CsKMgSe$_2$ (cesium potassium magnesium selenide) (P$\bar{4}$m2, tetragonal), at 3 GPa | DFT (PBEsol) | V/N: 30.4 Å^3/atom
ordered La$_2$Hf$_{0.5}$Ti$_{1.5}$O$_7$ (R$\bar{3}$m, rhombohedral), -2.4% biaxial strain in the (0001) plane | DFT (PBE) | V/N: 13.0 Å^3/atom
Ta$_6$VC$_7$ (tantalum vanadium carbide) (Immm, orthorhombic) | DFT (PBEsol) | V/N: 10.7 Å^3/atom
ordered Mg$_{0.75}$Zn$_{0.25}$O (P4/mmm, tetragonal), at 2.5 GPa | hybrid DFT (HSE06) | calculated energy band gap: 4.56 eV
YLiOS (P3m1, trigonal) | DFT-LDA | effective mass of electrons: 0.81 m₀
Li$_2$NbOsO$_6$ (lithium niobium osmium oxide) (R3, rhombohedral), -2.4% biaxial strain in the (0001) plane | DFT (PBE) | density of electronic states g(E) within roughly 0.2 eV on either side of the Fermi level: 0.360 states/eV per atom | spin polarization around the Fermi energy: 41.88 % | max. atomic spin moment m$_s$: 1.567 Bohr magnetons | strain energy: 9.029 meV/atom | mean in-plane stress (negative in compression): -5.446 GPa
Ga$_3$Sb$_2$As (P3m1, trigonal), +1.5% biaxial strain in the (0001) plane, other dimensions held | DFT (PBE) | calculated energy band gap: 0.00 eV
PtInAl intermetallic (F$\bar{4}$3m, cubic) | DFT (r2SCAN) | V/N: 19.7 Å^3/atom
NiCu$_3$ intermetallic (R$\bar{3}$m, rhombohedral) | DFT (PBEsol) | V/N: 11.0 Å^3/atom
Al$_3$As$_2$Sb (I$\bar{4}$m2, tetragonal) | DFT-LDA | K$_0$: 67 GPa
LaLuO$_2$S (P3m1, trigonal), +1.5% biaxial strain in the (0001) plane | SevenNet-l3i5 (machine-learned potential) | strain energy: 4.553 meV/atom | mean in-plane stress (negative in compression): 2.196 GPa
B2 CoFe (Pm$\bar{3}$m, cubic), -1% biaxial strain in the (001) plane | DFT (PBEsol) | density of electronic states g(E) within roughly 0.2 eV on either side of the Fermi level: 0.770 states/eV per atom | average Fermi velocity: 3.659 10⁵ m/s | spin polarization around the Fermi energy: -59.83 % | max. atomic spin moment m$_s$: 2.695 Bohr magnetons | strain energy: 1.918 meV/atom | mean in-plane stress (negative in compression): -2.644 GPa [experiment: unstrained CoFe (Pm-3m): ordered moment = 2.9 μB (for Fe)]
ordered MoSe$_{0.25}$S$_{1.75}$ (Cm, monoclinic) | PBE+D3(BJ) | shortest center-to-vertex distance in the Se coordination polyhedron: 2.520 Å | longest Se–neighbour distance in the first coordination sphere: 2.522 Å
AlB2-type titanium diboride (P6/mmm, hexagonal) | DFT (PBEsol) | V/N: 8.4 Å^3/atom [experiment: volume = 8.55 Å³/atom (diffraction)]
ZnB2CSi (Pmn21), -1.2% uniaxial strain along [100] | DFT (PBEsol) | V/N: 12.3 Å^3/atom
one-dimensional long-period superstructure PdCu$_3$ (P4/mmm, tetragonal) | DFT (r2SCAN) | density of electronic states g(E) within roughly 0.4 eV on either side of the Fermi level: 0.268 states/eV per atom